DFT results

When PtCuBe2 (space group Fm-3m, #225) (pair: Cu Pt) is calculated with a learned potential, the lowest two-atom swap energy from a machine-learned potential (MLIP-relaxed cells, no DFT relaxation) is 0.50 eV and the MLIP energy of the most stable alternative ordering relative to the crystal (smallest cells, or any cell if clearly below the crystal, relaxed with the MLIP but not DFT) is 14 meV per atom.
When CsYTe2 (space group R-3m, #166) is calculated with r²SCAN+rVV10, the total (electronic + ionic) dielectric constant used for polaron modeling is 11.3.
We ran r²SCAN+rVV10 on Li5Sn2 (space group R-3m, #166) and found that its E_form is -0.44 eV per atom. Experimentally, Li5Sn2 (R-3m) has a formation enthalpy of -282 kJ/mol, or -0.417 eV/atom (δ).
We ran r²SCAN on half-Heusler TiIrSn and found that its largest atomic magnetic moment is 0.60 Bohr magnetons, its saturation magnetization is 0.19 T, its abs((N_↑ − N_↓)/(N_↑ + N_↓)) at E_F is 71 % and its lowest energy among non-FM spin configurations, referenced to FM is 30 meV per magnetic atom.
We ran r²SCAN on CaPb (space group P4/mmm, #123) and found that its width of the photon-energy interval showing hyperbolic behaviour is 0.06 eV, its CIE 1976 a,b chroma is 28, its lightness L* is 83, its color coordinate a* is 2, its b* is 27 and its minimum ħω_p over polarizations is 3.31 eV.
We ran r²SCAN on La3Si2O8Cl (space group C2/c, #15) and found that its average volume per atom is 14.9 Å3/atom. In the lab, La3Si2O8Cl (C2/c) shows a volume of 14.80 Å³/atom (diffraction).
When fluorite ZrO2 is calculated with r²SCAN, the static dielectric constant κ is 39.4. As measured, it has a static permittivity of 29.3 (cubic).
When LaHfSbO6 (space group P312, #149) is calculated with a calculation of effective masses (r²SCAN on HSE06's structure, without spin-orbit coupling), the m_h* along the lightest direction is 5.20 m₀, the largest principal effective mass of holes is 10.54 m₀, the energy separation to the next band at the valence band maximum is 0.25 eV, the smallest splitting between the lowest and next conduction bands near the conduction band minimum is 1.51 eV and the minimum splitting between the top two valence bands near the VBM is 0.04 eV.
We ran PBEsol, harmonic on Ni3MnO4 (space group Pm-3m, #221) and found that its PBEsol frequency of the lowest zone-center optical mode (imaginary given as negative) is 90 1/cm, its PBEsol wavenumber of the highest mode at q = 0 with no LO-TO correction is 456 1/cm, its PBEsol-calculated frequency of the lowest-lying cell-doubling phonon (negative for an unstable mode) is -308 1/cm, its most negative imaginary-mode wavenumber calculated with the PBEsol functional (0 if none) is -308 1/cm and its maximum phonon frequency (PBEsol) is 456 1/cm.
When AgHg2AsBr2 (space group I-42d) is calculated with r²SCAN, averaged at 300 K, the mean hole effective mass m_h* is 1.29 m₀.
We ran r²SCAN on KIO3 (space group Pna21, #33) and found that its high-frequency relative permittivity is 3.18, its lowest zone-centre optical mode frequency is 48 1/cm, its ω_max(Γ) with LO–TO splitting is 811 1/cm and its average frequency of the IR-active modes is 109 1/cm.
We ran r²SCAN+rVV10 on Tl2P2S6 (space group Immm, #71) and found that its calculated energy gap is 1.93 eV.
We ran HSE06 on PbZrO3 (space group R3c, #161) and found that its calculated minimum direct band gap is 4.07 eV.
When beta-As2Te3 (space group R-3m) is calculated with optB86b-vdW, the average volume per atom is 28.1 Å3/atom. Measurements on As2Te3 (C2/m) find a volume of 28.25 Å³/atom (diffraction).
When ScTeCl (space group Pmmn, #59) is calculated with r²SCAN, the CBM effective mass is 1.30 m₀.
We ran r²SCAN on RbBO2 (space group R-3m, #166) and found that its static dielectric constant κ is 3.8.